DFT results

PtMoTi$_2$ (P4/mmm) by DFT (r2SCAN) -> volume 15.6 Å³/atom
AlGa$_2$N$_3$ (I$\bar{4}$m2), at p = 7.5 GPa by GW (G0W0@r²SCAN) -> calculated smallest direct gap 4.340 eV; vs experiment: AlGa2N3 (alloy, P63mc): band gap = 4.09 eV (film, photoluminescence peak)
Mg6CdO7 (R-3m) by DFT (r2SCAN) (remark: without LO-TO splitting) -> top optical phonon 692 cm-1
Zn$_3$Zr$_2$Hf (P4/mmm) by HISS (remark: without LO-TO splitting) -> top optical phonon 204 cm-1
Al$_2$In$_3$SbAs$_4$ (R3m) by LAK -> calculated band gap 0.15 eV
Ga$_2$Li$_2$S$_3$Se (C2) by DFT-PBEsol (remark: without LO-TO splitting) -> top optical phonon 379 cm-1
Ga$_2$Sc$_6$C (Fm$\bar{3}$m) by hybrid DFT (HSE06) (remark: doubtful: it includes the strain energy of another functional's geometry) -> energy of formation -0.60 eV/atom
ordered Pd$_2$Si$_{0.5}$Ge$_{0.5}$ (Imma) by HISS -> calculated band gap 0.00 eV
YCa$_2$Ba (P4/mmm) by DFT-PBEsol -> energy of formation 0.11 eV/atom
Al$_3$SbS$_4$Se$_2$ (Cm) by DFT-PBEsol -> transverse speed of sound in a polycrystal 2.052 km/s, elastic Debye temperature 230.9 K
AgNa$_2$Cl$_3$ (I4/mmm) by DFT (r2SCAN) -> lattice constant a 3.947 Å, lattice constant c 16.75 Å, density 3.311 g/cm³, mean distance to the nearest neighbour 2.776 Å, mean distance from Cl to its 6 nearest neighbours 2.791 Å
Zr3S2Se4 (R3), at 0.5 GPa by GFN1-xTB (tight binding) (remark: doubtful: it relaxed to a cell whose proportions differ from the given one's by over 8%) -> volume 23.2 Å³/atom
Cd$_2$OTe (I$\bar{4}$2d), +3% (001) biaxial strain by PET-OMat-S (machine-learned potential) -> lowest optical phonon at the zone centre (negative if imaginary) 45.27 cm⁻¹
CdZnGe2Bi4 (I-4), -3% biaxial strain in the (001) plane by DFT (r2SCAN) -> lattice constant a 6.275 Å, lattice constant c 13.15 Å, density 7.432 g/cm³, mean distance to the nearest neighbour 2.734 Å, shortest distance from Bi to its first shell of neighbours 2.705 Å, longest distance from Bi to its first shell of neighbours 2.842 Å
BeMgSe$_2$ (I$\bar{4}$2d) by DFT (r2SCAN) -> hole mass (harmonic mean over directions) 0.573 m_e, shear modulus (Hill average) 30.24 GPa, Young's modulus (Hill average) 78.30 GPa, elastic constant C11 97.49 GPa, elastic constant C12 48.78 GPa
GaMoZrHf (P4mm) by SCAN -> volume 18.3 Å³/atom
Zr$_2$S (P$\bar{3}$m1) by optPBE-vdW -> density of states within about 0.4 eV of the Fermi level 0.503 states/eV per atom
Zn$_2$Cd$_2$MgO$_5$ (R3m) by DFT-PBEsol (remark: without LO-TO splitting) -> top optical phonon 604 cm-1
NiRu$_5$ (P$\bar{6}$m2), uniaxial [1$\bar{1}$00] strain of +3.6% by DFT (r2SCAN) -> lowest optical phonon at the zone centre (negative if imaginary) 80.46 cm⁻¹
Au$_2$IrIn$_3$ (P4/mmm) by hybrid DFT (HSE06) (remark: without LO-TO splitting) -> top optical phonon 161 cm-1
Al$_3$Rh$_2$Mn (P4/mmm), +0.75% (001) biaxial strain by hybrid DFT (HSE06) -> calculated band gap 0.00 eV
ScTiN (P-6m2), on the lattice of ScZrN by r²SCAN+D3(BJ)-ATM -> density of states within about 0.2 eV of the Fermi level 0.555 states/eV per atom
InNbO4 (I41/a) by SevenNet-0 (machine-learned potential) -> energy of formation -2.13 eV/atom
W$_2$GeP (P4mm) by DFT (r2SCAN) -> density 13.47 g/cm³, mean distance to the nearest neighbour 2.532 Å, lattice constant a 3.191 Å, lattice constant c 5.708 Å, mean distance from the Ge site to its 9 nearest neighbours 2.662 Å